Computed values

MnPbS2 (space group C2/m)
functional: GGA-PBEsol
magnetization M: 0.00 μB/atom

SrCaHf2O6 (space group P4/mmm)
functional: HSE
computed direct band gap: 5.386 eV

ScInN2 (space group P4/mmm), +2.4% uniaxial strain along [110]
functional: GW (G0W0 from PBE)
computed direct band gap: 1.018 eV

2H-copper indium oxide
functional: MACE-MPA-0 (machine-learned potential)
single-crystal elastic constant C44: 16.28 GPa
Hill-averaged Poisson ratio: 0.366
aggregate compressional wave velocity VP: 5.002 km s⁻¹
isotropic aggregate VS: 2.299 km s⁻¹
elastic Debye temperature θD: 317.0 K

Cr2VAs2I2 (space group C2/m)
functional: GGA-PBEsol
shortest As–neighbor distance in the first coordination shell: 2.442 Å
longest As bond length in the first coordination shell: 2.495 Å

La4Mn3FeSi4 (space group Pmm2), +3% biaxial strain in the (001) plane, other dimensions held
functional: LAK
magnetization M: 0.92 μB/atom

Ti2TaCo6Al3 (space group Pmm2)
functional: GGA-PBEsol
magnetization M: 0.03 μB/atom

MnSe (manganese selenide) (space group P6_3/mmc), +2.4% biaxial strain in the (11-20) plane
functional: GGA-PBEsol
remark: not the ground state
magnetization M: 2.02 μB/atom

BN (boron nitride) (space group P-6m2)
functional: GGA-PBEsol
computed band gap Eg: 4.23 eV
experimental value: optical gap = 6.04 eV (deep-UV cryogenic micro-photoluminescence of the exciton)

beta-SbO2 (space group C2/c)
functional: PW91
atomic volume: 13.5 A^3/atom
experimental value: volume = 12.66 Å³/atom (diffraction)

HfSi3O8 (space group P2)
functional: HSEsol
computed band gap Eg: 6.40 eV

TaN (space group P-62m), -0.8% uniaxial strain along [0001]
functional: GGA-PBEsol
DOS near EF (about ±0.2 eV): 0.095 states/eV per atom
ΔE vs. the undeformed cell: 1.522 meV atom⁻¹
uniaxial tensile stress (negative in compression): -5.196 GPa

tetragonal copper cadmium germanium selenide, -1.5% biaxial strain in the (110) plane
functional: r²SCAN
atomic volume: 22.7 A^3/atom

InGa4AsSb4 (space group R3m)
functional: GGA-PBE
E_form: -0.15 eV atom⁻¹

H2Mg2SiO5 (space group Imm2), +1% biaxial strain in the (001) plane
functional: MACE-MPA-0+D3(BJ) (machine-learned potential)
ΔE vs. the undeformed cell: 1.039 meV atom⁻¹
average in-plane stress (tensile positive): 1.409 GPa

Al2S3 (space group Cc), on the lattice of Al2Se3
functional: GGA-PBEsol
computed band gap Eg: 2.46 eV
experimental value: unstrained Al2S3 (α, P61): band gap = 4.1 eV (300 K)

BaCuGaP2 (space group I-4m2), +1% uniaxial strain along [100]
functional: GGA-PBEsol
ΔE vs. the undeformed cell: 0.671 meV atom⁻¹

CoRh2O4 (space group Fd-3m)
functional: LDA
atomic volume: 10.4 A^3/atom

ScAl3C3 (space group P6_3/mmc), -1% uniaxial strain along [0001]
functional: HSE03
remark: doubtful: the step to a band edge, which was taken from another method's bands, may not hold here
computed band gap Eg: 0.48 eV

SrZn2P2 (space group P-3m1)
functional: GGA-PBEsol
me*: 0.32 m_0

Au (gold) (space group Fm-3m)
functional: EAM (force field)
G_VRH: 26.64 GPa
Young's modulus E in the Hill approximation: 75.88 GPa
single-crystal elastic constant C11: 183.4 GPa
single-crystal elastic constant C12: 159.2 GPa
single-crystal elastic constant C44: 44.78 GPa
Hill-averaged Poisson ratio: 0.424
experimental value: shear modulus = 28 GPa (fcc, polycrystal), Young's modulus = 82.7 GPa (298 K), C11 = 189 GPa (fcc), C12 = 166 GPa (single crystal), C44 = 43.6 GPa (single crystal, 298 K), Poisson's ratio = 0.412 (from Voigt-averaged single-crystal constants)

hcp hafnium, +2% uniaxial strain along [11-20], other dimensions held
functional: LDA
DOS near EF (about ±0.2 eV): 0.842 states/eV per atom
average band velocity magnitude at EF: 3.808 10⁵ m/s

Li2PtGa (space group F-43m)
functional: MACE-MPA-0 (machine-learned potential)
atomic volume: 14.0 A^3/atom
experimental value: volume = 13.97 Å³/atom (diffraction)

Sc2InN3 (space group Immm), -1% uniaxial strain along [010]
functional: GGA-PBE
cell length a: 3.262 Å
lattice parameter b: 4.543 Å
c-axis length: 9.718 Å
density ρ: 5.691 g/cm^3
nearest-neighbor distance averaged over all atoms: 2.243 Å
shortest In–neighbor distance in the first coordination shell: 2.271 Å

Ti2CoNiGe2 (space group Pmn2_1)
functional: PET-OMat-S (machine-learned potential)
remark: without LO-TO splitting
maximum zone-center phonon frequency (no LO-TO splitting): 304 cm-1

AlH3 (aluminum hydride) (space group R-3c)
functional: r²SCAN
remark: without LO-TO splitting
maximum zone-center phonon frequency (no LO-TO splitting): 2072 cm-1

HfZrO4 (HZO) (space group I4_1/a), +1.5% biaxial strain in the (001) plane
functional: SevenNet-l3i5 (machine-learned potential)
ΔE vs. the undeformed cell: 8.575 meV atom⁻¹
average in-plane stress (tensile positive): 7.832 GPa

Ge2Mn2O5 (space group P-3m1)
functional: rev-vdW-DF2
computed band gap Eg: 0.00 eV

SnGe (space group P6_3/mmc)
functional: r²SCAN
DOS near EF (about ±0.2 eV): 0.450 states/eV per atom
average band velocity magnitude at EF: 10.56 10⁵ m/s
G_VRH: 18.27 GPa
Young's modulus E in the Hill approximation: 49.54 GPa
ΔE relative to P-3m1: 143.0 meV atom⁻¹
Hill-averaged Poisson ratio: 0.356

CuFeOSe (space group P3m1)
functional: revPBE
remark: not the ground state
DOS near EF (about ±0.2 eV): 0.639 states/eV per atom
average band velocity magnitude at EF: 2.189 10⁵ m/s
near-EF spin polarization: -51.90 %
maximum atom-resolved spin moment: 3.551 μB

Li3Zn (space group Fm-3m), on the lattice of Li3Au
functional: PET-OMat-S (machine-learned potential)
bulk modulus B0: 27 GPa

Co2ZrSi2 (space group I4/mmm), -1.5% uniaxial strain along [110]
functional: WC
computed band gap Eg: 0.00 eV